Computed values

compound & symmetry & system & theory & remark & result & expt. \\
\hline
gallium monophosphide & - & nanosheet & GFN1-xTB (tight binding) & without LO-TO splitting & highest Γ-point phonon frequency 373 cm-1 & - \\
TaSiC$_{2}$ & P3m1 & P3m1 atomic arrangement with 25% mixed pairs & PBEsol & - & lattice parameter a 3.213 Å; lattice parameter c 10.89 Å; density ρ 7.950 g cm⁻³; average distance from each atom to its closest neighbor 1.960 Å & - \\
NbRe$_{5}$ & Cmmm & - & LDA & - & DOS near E$_{F}$ (about ±0.2 eV) 0.934 states/eV per atom & - \\
Li$_{5}$HfNAs$_{2}$ & P4/mmm & - & MACE-MPA-0 (machine-learned potential) & - & Voigt–Reuss–Hill shear modulus 48.70 GPa; E$_{Hill}$ 119.8 GPa; elastic stiffness coefficient c$_{11}$ 147.6 GPa; elastic stiffness coefficient c$_{12}$ 25.05 GPa; elastic stiffness coefficient c$_{13}$ 29.65 GPa; elastic stiffness coefficient c$_{33}$ 212.3 GPa & - \\
WTiN$_{2}$ & P3m1 & - & LDA & - & DOS at the Fermi level 0.587 states/eV per atom & - \\
Cs & Im-3m & - & PBE & - & mean atomic volume 117.0 A^3/atom & volume = 111.66 Å³/atom (78 K, diffraction) \\
B2 CuY & - & - & PBE & - & density ρ 5.999 g cm⁻³; average distance from each atom to its closest neighbor 3.015 Å; lattice parameter a 3.482 Å; average distance from the Y site to its 8 nearest neighbors 3.015 Å & a = 3.476 Å (CsCl type, 298 K) \\
HfWO$_{5}$ & Pm & 5 GPa & PET-OMat-S (machine-learned potential) & - & mean atomic volume 12.9 A^3/atom & - \\
InGaAlP$_{3}$ & Cm & under biaxial strain of -1.6% in the (100) plane & r²SCAN+D3(BJ) & - & calculated energy band gap 1.57 eV & - \\
Ge2Si3 & C2/m & +1.2% biaxial strain in the (001) plane & GFN1-xTB (tight binding) & - & mean atomic volume 23.2 A^3/atom & - \\
SnGeSe$_{4}$ & Cmmm & - & PBE & - & mean atomic volume 26.6 A^3/atom & - \\
CdZnGe$_{2}$O$_{6}$ & R3 & - & PBE & - & calculated energy band gap 1.96 eV & - \\